In2GaAlN4 (space group Pm), neutral Ga vacancy, 32-atom cell | r2SCAN+D4 | net spin moment of the cell: 3 μB | largest spin moment on one atom: 0.522 μB
Hf2ZrS6 (space group #12), sheet, 1L | PBE+D3(BJ) | electron affinity: 5.21 eV
AlTaO4 (aluminum tantalate) (space group #13), (001) surface plane, 7.3 Å slab | DFT-LDA | computed band gap: 2.93 eV
Cu2CdSnO4 (space group #149), Va_O^{0} defect (3-fold site), supercell of 24 atoms | DFT (PBEsol) | largest shift of a host atom: 0.538 Å
rhombohedral barium titanate (space group #160), vanadium substituting for titanium, 1 in every 7 substituted | AM05 | net spin moment of the cell: 1 μB | largest spin moment on one atom: 0.645 μB
MnAu2 (space group #139), (110) surface plane, 4.7 Å slab | DFT (PBEsol) | surface energy: 1.17 J/m2
Sb6SeTe8 (space group Cm), As substituting for Te (site 5 of 5), 12.5% As | r2SCAN+D3(BJ) | computed widest gap near the Fermi level: 0.269 eV | computed gap between filled and empty levels: 0.000 eV
Ga (gallium) (space group #64), (010) surface plane, 15.3 Å slab | DFT-LDA | work function: 4.67 eV; vs expt.: Ga (Cmce): work function = 4.2 eV
thortveitite-type indium germanate (space group #12), (110) surface plane, 5.2 Å slab | DFT (PBE) (remark: doubtful: it includes the strain energy of another functional's geometry) | surface energy: 0.88 J/m2
Sc2O3 (scandium oxide) (space group #12), (100) surface plane, 16.9 Å slab | r2SCAN meta-GGA | mean distance to the nearest neighbour: 2.038 Å | distance between the film's outermost nuclei: 15.58 Å | shortest distance between two atoms: 1.990 Å
SrF2 (space group Pnma) | DFT (PBEsol) | volume: 14.5 Å³/atom; vs expt.: SrF2 (Fm-3m): volume = 15.54 Å³/atom (diffraction)
TiNb2CN2 (space group #107) | DFT (PBE) | density of states within about 0.2 eV of the Fermi level: 0.413 states/eV per atom